First-principles data

Experiment gives BaMgSi (P4/nmm) a volume of 27.88 Å³/atom (diffraction). According to r²SCAN, BaMgSi (P213) has a cell volume per atom of 31.6 Å3/atom.
According to r²SCAN+rVV10, Y2ScH3Te3 (P-6m2) has a cell volume per atom of 18.4 Å3/atom.
According to PBE, KPtTe$_{2}$ (C2/m) has a cell volume per atom of 31.8 Å3/atom.
According to r²SCAN, La$_{5}$Tl$_{3}$ (I4/mcm) has a cell volume per atom of 33.3 Å3/atom.
At the PBEsol level, RbPaSe$_{3}$ (R$\bar{3}$m) shows a cell volume per atom of 34.3 Å3/atom.
According to r²SCAN, ScAlBC (P-3m1) has a cell volume per atom of 11.1 Å3/atom.
At the r²SCAN level, ErOsSi (Cmcm) shows a cell volume per atom of 17.7 Å3/atom.
According to HSEsol, CuPS (C2/c) has a cell volume per atom of 17.4 Å3/atom.
According to r²SCAN, Ba2ThO4 (P21/c) (no spin) has a cell volume per atom of 20.1 Å3/atom.
According to PBE, Co$_{2}$TaSn (I4/mmm) has a cell volume per atom of 14.6 Å3/atom.
At the r²SCAN+rVV10 level, CrTcI$_{7}$ (P4$_{2}$/m) shows a cell volume per atom of 39.6 Å3/atom.
Measurements on Cu2(PO4)F (C2/c) find a volume of 10.70 Å³/atom (diffraction). According to r²SCAN, Cu$_{2}$(PO$_{4}$)F (C2/c) has a cell volume per atom of 10.8 Å3/atom.
At the r²SCAN level, Tl$_{2}$SiCl$_{6}$ (Fm$\bar{3}$m) shows a cell volume per atom of 25.7 Å3/atom.
According to r²SCAN, ZrTiO4 (I41/a) has a cell volume per atom of 10.8 Å3/atom.
According to r²SCAN+rVV10, PbAu2S2 (P21/c) has a cell volume per atom of 24.0 Å3/atom.
Experimentally, MnSe (Fm-3m) has a volume of 20.66 Å³/atom (diffraction). According to PBE, rocksalt MnSe has a cell volume per atom of 19.7 Å3/atom.
According to r²SCAN, Rb$_{3}$Na$_{2}$Y$_{5}$O$_{10}$ (P$\bar{1}$) has a cell volume per atom of 16.1 Å3/atom.
According to r²SCAN, ScPd$_{2}$Al$_{3}$ (P6/mmm) has a cell volume per atom of 16.8 Å3/atom.
At the r²SCAN level, UPd₂Ge₂ (I4/mmm, No. 139) shows a cell volume per atom of 18.5 Å3/atom.
According to PBE, ErMgSn (I4/mmm) has a cell volume per atom of 25.2 Å3/atom.
At the r²SCAN+rVV10 level, KZr$_{3}$Te$_{6}$ (R$\bar{3}$) shows a cell volume per atom of 36.3 Å3/atom.
According to HSE06, RbScHfO$_{4}$ (P$\bar{1}$) has a cell volume per atom of 17.0 Å3/atom.
At the r²SCAN level, ThCo2Si2 (I4/mmm) shows a cell volume per atom of 15.6 Å3/atom.
According to r²SCAN, BaSrCaWO$_{6}$ (Cm) has a cell volume per atom of 14.4 Å3/atom.